{"formula": "YPbPS", "sg": "P4/mmm", "case": "-1.5% biaxial strain in the (001) plane", "xc": "r2SCAN+rVV10", "strain energy per atom [meV/atom]": 7.844, "mean biaxial stress (tension positive) [GPa]": -3.564}
{"formula": "Sr2ScNbO6", "sg": "I4/m", "case": "+1.5% uniaxial strain along [100]", "xc": "GGA-PBEsol", "strain energy per atom [meV/atom]": 1.761, "axial stress under uniaxial loading (tensile positive) [GPa]": 3.114}
{"formula": "TaWCN", "sg": "No. 25", "case": "-1.5% uniaxial strain parallel to [001]", "xc": "PET-OMat-S (machine-learned potential)", "strain energy per atom [meV/atom]": 4.273, "axial stress under uniaxial loading (tensile positive) [GPa]": -8.664}
{"formula": "VO2", "case": "atomically thin sheet", "xc": "GGA-PBE", "heat of formation [eV/atom]": -2.09}
{"formula": "HfTaV4N6", "sg": "P3m1", "xc": "revPBE", "electronic density of states near the Fermi level (within about 0.4 eV) [states/eV per atom]": 0.716}
{"formula": "Mn3FeSi2O8", "sg": "No. 4", "xc": "PBE+U", "average volume per atom [Å³ per atom]": 11.9}
{"formula": "marcasite-type RuSb2", "sg": "Pnnm", "case": "+1% biaxial strain in the (001) plane", "xc": "r²SCAN", "average volume per atom [Å³ per atom]": 21.8, "measured": "unstrained RuSb2 (Pnnm): volume 21.05 Å³/atom (diffraction)"}
{"formula": "CaZnO2", "sg": "No. 12", "xc": "HSE06@PBE", "theoretical minimum direct energy gap [eV]": 4.638}
{"formula": "Sr2Cu3O4Br2", "sg": "No. 139", "case": "under uniaxial strain of +1% in the [001] direction, other dimensions fixed", "xc": "r²SCAN", "total magnetic moment per atom [Bohr magnetons per atom]": 0.09}
{"formula": "CdHgSTe", "sg": "No. 156", "xc": "GGA-PBEsol", "heat of formation [eV/atom]": -0.26}
{"formula": "MgCdZnO3", "sg": "No. 156", "case": "-1% (11-20) biaxial strain", "xc": "HSE06@PBE", "theoretical E_gap [eV]": 2.77}
{"formula": "Ti2TaNbO8", "sg": "Pm", "case": "+2.4% biaxial strain in the (100) plane", "xc": "GGA-PBEsol", "average volume per atom [Å³ per atom]": 11.2}
{"formula": "Mn3TeO6", "sg": "No. 148", "case": "+2% (0001) biaxial strain", "xc": "PBE0", "remark": "not the ground state", "maximum local spin moment [Bohr magnetons]": 4.583}
{"formula": "WSnSe4", "sg": "No. 156", "case": "cell parameters taken from WSnS4", "xc": "r2SCAN+rVV10", "electronic density of states near the Fermi level (within about 0.2 eV) [states/eV per atom]": 0.184}
{"formula": "Li4Ti3Mn5O16", "sg": "Cm", "xc": "r²SCAN", "total magnetic moment per atom [Bohr magnetons per atom]": 0.68}
{"formula": "GaSc3O6", "sg": "R3", "case": "+2% biaxial strain in the (0001) plane, other dimensions held", "xc": "r²SCAN", "mean NN distance [Å]": 2.046, "shortest Ga nearest-neighbour distance [Å]": 1.989, "maximum first-shell bond length around gallium [Å]": 2.132}